Simulation summary

According to HSE06 hybrid DFT, Sr2FeZnO6 in Fm-3m has a computed band gap of 0.00 eV.

At the DFT (PBEsol) level, FeRh4AuGa2 in P4/mmm shows a lowest optical phonon at the zone centre (negative if imaginary) of 102.1 cm⁻¹.

According to DFT-LDA, Fe3Pt4In in Pmmm (on the lattice of Fe3Pt4Al) has a net magnetic moment of 1.14 μB/atom.

According to r2SCAN meta-GGA, trigonal Na$_{2}$PtC$_{6}$N$_{6}$ in P$\bar{3}$1m (ε$_{biax}$ = +1.5% in the (0001) plane, all other strains zero) has a computed band gap of 5.89 eV.

At the r2SCAN+D3(BJ)-ATM level, triclinic C$_{10}$H$_{6}$S$_{2}$ in P$\bar{1}$ (at 0.5 gigapascals) (remark: doubtful) shows a hole mass (harmonic mean over directions) of 2.865 m_e.

At the SevenNet-l3i5 (machine-learned potential) level, tetragonal Pt$_{5}$Cu in P4/mmm shows a volume of 15.0 Å³/atom.

At the DFT (PBEsol) level, tetragonal Ag$_{4}$Ni$_{5}$ in I4/mmm shows a density of states within about 0.2 eV of the Fermi level of 1.099 states/eV per atom, a spin polarisation near the Fermi level of -50.40 % and a largest spin moment on one atom of 0.534 μB.

At the HSE06 hybrid DFT level, monoclinic Sn$_{3}$As$_{2}$Se$_{3}$Te$_{3}$ in C2/m (with the lattice vectors of Sn$_{3}$Sb$_{2}$Se$_{3}$Te$_{3}$) shows a computed band gap of 0.00 eV.

According to RPA@r2SCAN, rhombohedral AlMo in R$\bar{3}$m has an energy relative to the C2/m structure of 129.4 meV/atom.

According to DFT (PBEsol), trigonal NaAcFeH$_{6}$ in P3m1 has a lattice constant a of 4.884 Å, a lattice constant c of 4.411 Å, a density of 5.684 g/cm³ and a mean distance to the nearest neighbour of 1.782 Å.

At the r2SCAN meta-GGA level, VZnCd2In3 in C2/m shows a formation energy of 0.11 eV/atom.

At the DFT (PBEsol) level, tetragonal Sr$_{2}$Pd$_{3}$AuBi$_{4}$ in P$\bar{4}$m2 shows a formation energy of -0.56 eV/atom.

At the DFT (PBEsol) level, rhombohedral CaGa$_{2}$ in R$\bar{3}$m shows a formation energy of -0.21 eV/atom. In experiments on CaGa2 (P63/mmc), the formation enthalpy is -116 kJ/mol, or -0.402 eV per atom (give or take 0.05, at 298 K, by liquid-gallium solution calorimetry).

At the DFT (PBEsol) level, cubic AmO$_{2}$ in Fm$\bar{3}$m shows a volume of 12.6 Å³/atom. In the lab, AmO2 (Fm-3m) shows a volume of 12.95 Å³/atom (diffraction).

According to DFT (PBEsol), rhombohedral CoAg in R$\bar{3}$m (ferromagnetic) has a volume of 13.7 Å³/atom.

At the DFT (PBEsol) level, monoclinic CrBi$_{4}$Te$_{7}$ in C2/m ((010)-plane biaxial strain: -0.8%) shows a net magnetic moment of 0.33 μB/atom.